Calculated properties

MnV2O4 (I41/amd) by r2SCAN meta-GGA => theoretical density 4.82 g cm⁻³, energy relative to the most stable decomposition products -44 meV per atom, cohesive energy per atom 5.90 eV atom⁻¹ [experimental value: MnV2O4 (cubic spinel, Fd-3m): density 4.76 g/cm³ (pycnometry)]
Ca3(PO4)2 (R-3m) by r2SCAN meta-GGA => mean atomic volume 11.4 Å3/atom [experimental value: volume 11.42 Å³/atom (diffraction)]
AsGa2Se(210) surface (P4/mmm, No. 123) by r2SCAN meta-GGA => surface energy γ 0.28 J/m^2
Cu16Mo7O32Se (I222, No. 23) by r2SCANh => calculated Eg^SOC 2.33 eV, theoretical density 4.66 g cm⁻³, energy relative to the most stable decomposition products 114 meV per atom
LiO4SiV (Cmcm, No. 63), neutral vacant O site (Va_O), in the oxygen-rich limit by r2SCAN+U => defect formation enthalpy ΔHf 6.16 eV
AuIn3O6 (P-1), (110) surface by r2SCAN meta-GGA => surface energy γ 0.78 J/m^2
LaPd3Pt2(130) surface (Cmmm, No. 65) by r2SCAN meta-GGA => surface energy γ 1.54 J/m^2
Ta3W5 (Im-3m, No. 229) by r2SCAN meta-GGA => modulus of rigidity (G) 103 GPa, Young's modulus 274 GPa
LuNbO6Sr2 (P2_1/c, No. 14) by DD-r2SCANH with spin-orbit coupling => bandgap difference (lowest direct − fundamental, DD-r2SCANH) 0.00 eV
K2PdC2 (P-3m1), (10-10) surface by r2SCAN meta-GGA => surface energy γ 0.27 J/m^2
Y2GaSi (Amm2) by r2SCAN meta-GGA => theoretical density 5.02 g cm⁻³, energy relative to the most stable decomposition products -19 meV per atom, cohesive energy per atom 4.80 eV atom⁻¹, total density of states (TDOS) at EF 0.33 per eV per atom
BiCo2O6 (P-31m, No. 162) by r2SCAN meta-GGA => equilibrium crystal shape (ECS) elongation 1, ECS flatness 1.52, mean specific surface energy of the Wulff polyhedron 0.87 J/m^2, energy of formation of a 5 nm nanocrystal -1.023 eV atom⁻¹, equilibrium crystal shape (ECS) sphericity Ψ 0.91